Ba5SrTi4O14 (#38), uniaxial [001] strain of +0.5% by DFT (r2SCAN) => a-axis lattice constant 5.641 Å, length of lattice vector b 5.641 Å, lattice parameter c 21.28 Å, calculated density 5.837 g cm⁻³, average distance from each atom to its closest neighbor 2.167 Å, minimum first-shell distance around Sr 2.639 Å
Y6Sc2CN (P4/mmm) by DFT (LDA) => calculated energy gap 0.00 eV
SbCl5 (P21/c), at 1 GPa by vdW-DF3-opt2 => CBM effective mass 0.78 m_0
LaLi3Al2 (#191), uniaxial [11-20] strain of -0.5% by DFT (PBEsol) => strain energy per atom -0.234 meV per atom, uniaxial normal stress (compression negative) 0.876 GPa
MoCo4Pt (#216), +2% isotropic strain within the (001) plane by DFT (r2SCAN) (remark: doubtful) => magnetic moment 1.06 μB per atom
rock-salt indium nitride, -2.4% biaxial (001) strain at constant perpendicular cell length by WC (remark: without LO-TO splitting) => highest optical phonon frequency at Γ 356 cm⁻¹ [measured: InN (F-43m): highest zone-centre phonon 457 cm⁻¹ (film, Raman scattering)]
CoPt6Ni5 (Immm) by PET-OMat-S (machine-learned potential) => average volume per atom 13.3 A^3/atom
Hf3ScSb2 (P-4m2) by rSCAN => density of electronic states g(E) within roughly 0.2 eV on either side of the Fermi level 0.814 states/eV per atom
VPd4Au3 (#69), -3% biaxial (001) strain at constant perpendicular cell length by DFT (PBEsol) => magnetic moment 0.00 μB per atom
AuAg2SnBi (P3m1), on the lattice of AuIn2SnBi by hybrid DFT (HSE06) => density of electronic states g(E) within roughly 0.2 eV on either side of the Fermi level 0.319 states/eV per atom
Y5P4Sb (#166), -3% isotropic strain within the (10-10) plane by DFT (PBEsol) => average volume per atom 22.3 A^3/atom
CsK2Cr3Te6 (#12), ferromagnetic by hybrid DFT (HSE06) => magnetic moment 0.75 μB per atom
CaCu5-type lanthanum pentanickel (#191) by DFT (PBEsol) => formation enthalpy -0.27 eV per atom [measured: formation enthalpy -159 kJ/mol (298 K, aluminium solution calorimetry)]
BaNiCl6 (R-3m) by hybrid DFT (HSE06) => energy at which optical absorption first reaches 10 per micrometre 1.678 eV, R(589 nm) 35.65 %, n(589 nm) 3.186, absorption index k at 589 nm 1.510, n(193 nm) 1.457, absorption index k at 193 nm 0.011
Sn4Ge5Si5 (R3m) by vdW-DF2 => formation enthalpy 0.13 eV per atom
VMo2Si3C6 (#156) by DFT (r2SCAN) => average volume per atom 11.3 A^3/atom